BaCaSn2O6 [Fm-3m] | MACE-MPA-0 (machine-learned potential) | atomic volume: 14 Å³/atom
rocksalt scandium phosphide | r2SCAN | atomic volume: 19 Å³/atom; vs observed: volume 18.74 Å³/atom (diffraction)
Ag2H2OSe [Pm], on the lattice of Ag2H2OS | PBEsol | ⟨dNN⟩: 1.560 angstrom | mean first-shell distance at the Se site: 1.528 angstrom
Ni4Cu5Sn3 [P3m1] | PET-OMat-S (machine-learned potential) | G_VRH: 26.80 GPa | polycrystalline Young's modulus (Hill): 75.44 GPa | second-order elastic constant C11: 213.2 GPa | second-order elastic constant C12: 109.6 GPa | second-order elastic constant C13: 85.55 GPa | second-order elastic constant C33: 235.2 GPa
rutile VO2 [P42/mnm] | WC | DOS near EF (about ±0.2 eV): 0.790 states/eV per atom
HfWO5 [Pmn21], -0.5% uniaxial strain along [100] | RPBE | strain-induced change in total energy: 0.242 meV/atom | uniaxial stress (tension positive): -1.089 GPa
CsCl-type RbBr [Pm-3m] | PBEsol | mh* (harmonic average over directions): 1.095 m_e
MnPtTe2 [Imm2], +3.6% biaxial strain in the (001) plane | PBEsol | computed energy gap: 0.0 eV
Sr2PbTiO6 [P4mm] | SevenNet-0 (machine-learned potential) (remark: doubtful: it relaxed to a cell whose proportions differ from the given one's by over 8%) | E_f: -2.4 eV/atom
Ni4SiGeO8 [F-43m], -3% biaxial strain in the (001) plane | LDA | largest atomic spin magnetic moment: 1.527 μ_B
TaNbMoC3 [Imm2] | PBEsol | atomic volume: 11 Å³/atom
Co3NiSi8 [Pmmm] | PBEsol | lattice parameter a: 3.761 angstrom | lattice constant b: 5.324 angstrom | unit-cell parameter c: 7.530 angstrom | density ρ: 5.068 g cm⁻³ | ⟨dNN⟩: 2.293 angstrom | shortest Ni nearest-neighbour distance: 2.313 angstrom
PtCu3Al [R3m] | PBE | atomic volume: 14 Å³/atom
ScAlS2Se [P2/m] | PET-OMat-S (machine-learned potential) | lowest optical phonon frequency at Γ (imaginary shown as negative): 72.69 1/cm
Cd4SeSTe2 [Pm], +2.4% biaxial strain in the (001) plane, other dimensions held | r2SCAN | average of the two in-plane principal stresses (tension taken as positive): 2.267 GPa
4H-silicon carbide [P63mc], -1.5% biaxial strain in the (10-10) plane | GLLB-SC | electron effective mass: 0.37 m_e; vs observed: unstrained SiC (4H, P63mc): electron mass 0.36 m_e (conductivity)